Computed values

In the lab, CuInS2 (I-42d) shows a formation enthalpy of -222 kJ/mol, or -0.574 eV per atom (give or take 0.034, from 902 to 1,110 K, by Knudsen-cell mass spectrometry). Calculations on roquesite (copper indium sulfide) with GGA-PBE yield a heat of formation of -0.49 eV/atom.
With rev-vdW-DF2, we obtain for In3GaSbBi3 in #25 a heat of formation of 0.01 eV/atom.
Measurements on BaS (Fm-3m) find a formation enthalpy of -111.2 kcal/mol (291 K). With GGA-PBE, we obtain for rock-salt barium sulfide in #225 a heat of formation of -2.12 eV/atom.
Calculations on a sheet of alpha-tin monoxide in #129 (1-layer) with SevenNet-0 (machine-learned potential) (remark: doubtful: it includes the strain energy of another functional's geometry) yield a heat of formation of -1.31 eV/atom.
Calculations on Al4P2AsSb in Pmm2 with GGA-PBE yield a heat of formation of -0.43 eV/atom.
With PET-OMAD-S (machine-learned potential), we obtain for Ta10NbV in C2/m a heat of formation of 0.02 eV/atom.
With PET-MAD-S 1.6 (machine-learned potential), we obtain for LiCdSn in P63/mmc a heat of formation of -0.18 eV/atom.
Calculations on Al3SbP2 in #9 with GGA-PBE yield a heat of formation of -0.44 eV/atom.
With GGA-PBEsol, we obtain for TiAl4 in #12 (remark: doubtful: it includes the strain energy of another functional's geometry) a heat of formation of -0.19 eV/atom.
With SevenNet-l3i5 (machine-learned potential), we obtain for RbK5Cl6 in #12 a heat of formation of -2.00 eV/atom.
Calculations on PtCu5 in #12 with GGA-PBE yield a heat of formation of -0.08 eV/atom.
Calculations on Mo7RuN8 in #164 with PET-OMat-S (machine-learned potential) yield a heat of formation of -0.36 eV/atom.
With PET-OMat-S (machine-learned potential), we obtain for ordered BeSi0.5Ge0.5As2 in #82 a heat of formation of -0.20 eV/atom.
With GGA-PBEsol, we obtain for ZrTa2C3 in P-3m1 a heat of formation of -0.80 eV/atom.
With MACE-MPA-0 (machine-learned potential), we obtain for a sheet of GaCCl in #164 (1-layer) (remark: doubtful: it includes the strain energy of another functional's geometry) a heat of formation of -0.14 eV/atom.
As measured, AgInSe2 (I-42d) has a formation enthalpy of -241.8 kJ/mol. With r²SCAN+D4, we obtain for tetragonal silver indium selenide a heat of formation of -0.52 eV/atom.
Calculations on ordered Al0.2Ga0.8P0.8Sb0.2 in #8 with GGA-PBE yield a heat of formation of -0.37 eV/atom.
When ZnS (sphalerite, F-43m) is measured, the formation enthalpy is -205.98 kJ/mol (298.15 K). With GGA-PBEsol, we obtain for wurtzite ZnS in P63mc a heat of formation of -0.81 eV/atom.
Calculations on K2SBr3I3 in #160 with SevenNet-l3i5+D3(BJ) (machine-learned potential) yield a heat of formation of -0.98 eV/atom.
With SevenNet-l3i5 (machine-learned potential), we obtain for TiNiSi4 in #166 a heat of formation of -0.36 eV/atom.
With AM05, we obtain for a sheet of In5GaTe5Se a heat of formation of -0.34 eV/atom.
Calculations on ordered Zr0.5Ti1.5S3O in #38 with MACE-MPA-0+D3(BJ) (machine-learned potential) yield a heat of formation of -1.76 eV/atom.
Calculations on Cu3TaSe2S2 in Cmm2 with r²SCAN yield a heat of formation of -0.67 eV/atom.
Calculations on CrB-type scandium monosilicide in #63 with optB88-vdW (remark: doubtful: it includes the strain energy of another functional's geometry) yield a heat of formation of -0.81 eV/atom.
With PET-OMat-S (machine-learned potential), we obtain for Ag3Zn in #12 a heat of formation of -0.04 eV/atom.
With GGA-PBEsol, we obtain for zircon-type yttrium orthovanadate a heat of formation of -3.06 eV/atom.
As measured, ZrN (cubic, Fm-3m) has a formation enthalpy of -1.908 eV/atom (298 K). With DFT-LDA, we obtain for zirconium nitride (ZrN) in #194 a heat of formation of -2.15 eV/atom.
Calculations on PrScAgZn in P4mm with SevenNet-0 (machine-learned potential) yield a heat of formation of -0.30 eV/atom.
With vdW-DF-cx, we obtain for HfSiTe4 in #36 (remark: doubtful: it includes the strain energy of another functional's geometry) a heat of formation of -0.44 eV/atom.
With MACE-MPA-0 (machine-learned potential), we obtain for ordered Hf0.5Zr0.5Se2 in #166 a heat of formation of -1.09 eV/atom.
As measured, HfTiO4 (orthorhombic alpha-PbO2 type, disordered, Pbcn) has a formation enthalpy of -2034 kJ/mol (powder, 298 K, oxide-melt solution calorimetry with tabulated oxide enthalpies). With MACE-MPA-0 (machine-learned potential), we obtain for ordered Hf0.5Ti0.5O2 in #109 a heat of formation of -3.42 eV/atom.
With PET-OMat-S (machine-learned potential), we obtain for a sheet of ZrSnSe4 in #10 (1-layer) (remark: doubtful: it includes the strain energy of another functional's geometry) a heat of formation of -0.80 eV/atom.